[r2SCAN meta-GGA] Y5Nb2O12(1-20) surface (P-1, No. 2): surface energy = 1.1 J m⁻²
[a hydrogen-like model (on r²SCAN's band mass)] CuZn2GaTe4 (I-42m, No. 121), antisite Zn on the Ga sublattice (remark: a hydrogen-like estimate): energy of the defect's acceptor level (E_VBM = 0) = 0.04 eV, deepest defect energy level (above the VBM or below the CBM, whichever is closer) = 0.04 eV
[r2SCAN meta-GGA] MgNiGe (Pnma, No. 62): atomic volume = 15 Å³ per atom; vs measured: volume 15.25 Å³/atom (293 K, diffraction)
[r2SCAN meta-GGA] BaIrIn4 (Pmma, No. 51): atomic volume = 26 Å³ per atom; vs measured: volume 25.03 Å³/atom (273 K, diffraction)
[r2SCAN meta-GGA] K3As2Te4 (C2/c, No. 15): atomic volume = 41 Å³ per atom
[HSE06 hybrid DFT] K3Ta(O2)4 (I-42m): formation energy per atom = -1.4 eV per atom
[r²SCAN+rVV10] alpha-iron(III) oxide (R-3c, No. 167): atomic volume = 10 Å³ per atom; vs measured: volume 10.09 Å³/atom (diffraction)
[r2SCAN meta-GGA] LuPt2Ge (Pnma): incompressibility = 155 GPa
[r²SCAN+rVV10] In2GeTe (I-42d, No. 122): volumetric mass density = 5.54 g/cm3, E_hull (compound itself excluded from the hull) = 6 meV/atom, cohesion energy = 3.18 eV per atom
[r2SCAN meta-GGA] LaIr(111) surface (Cmcm, No. 63): surface energy = 1.0 J m⁻²
[r2SCAN meta-GGA] Fe7Ni (Im-3m, No. 229): volumetric mass density = 8.08 g/cm3, E_hull (compound itself excluded from the hull) = 2 meV/atom, cohesion energy = 4.71 eV per atom, DOS at E_F = 0.29 per eV per atom
[r2SCAN meta-GGA] ScNi3Zn9 (C2/m, No. 12): formation energy per atom = -0.3 eV per atom
[HSEsol] ordered AgIn0.5Al0.5Se2 (I-4, No. 82): formation energy per atom = -0.6 eV per atom
[r²SCAN+rVV10] MgSn3 (Pm-3m, No. 221): atomic volume = 25 Å³ per atom
[r2SCAN meta-GGA] SrPd2Zn3(21-31) surface (P6/mmm, No. 191): surface energy = 1.0 J m⁻²
[r2SCAN meta-GGA] HfTi3N (C2/m), (10-1) surface (remark: on (10−1), with the saddle 1.12 eV below the gas): r²SCAN barrier height E_b for dissociative chemisorption of gaseous H2O = 0.00 eV